{"compound": "Ni₁₄Y₃La", "space_group": "R3m", "method": "MACE-MPA-0 (machine-learned potential)", "cell volume per atom [Å^3/atom]": 14.5}
{"compound": "GdCrO4", "space_group": "I41/amd", "method": "DFT-PBEsol", "cell volume per atom [Å^3/atom]": 13.4, "measured": "volume = 13.66 Å³/atom (diffraction)"}
{"compound": "Ni₂ZrSc", "space_group": "Fm3̄m", "method": "DFT-r2SCAN", "cell volume per atom [Å^3/atom]": 16.0}
{"compound": "BiLaCs₂Se₄", "space_group": "P2/m", "method": "TM", "cell volume per atom [Å^3/atom]": 34.5}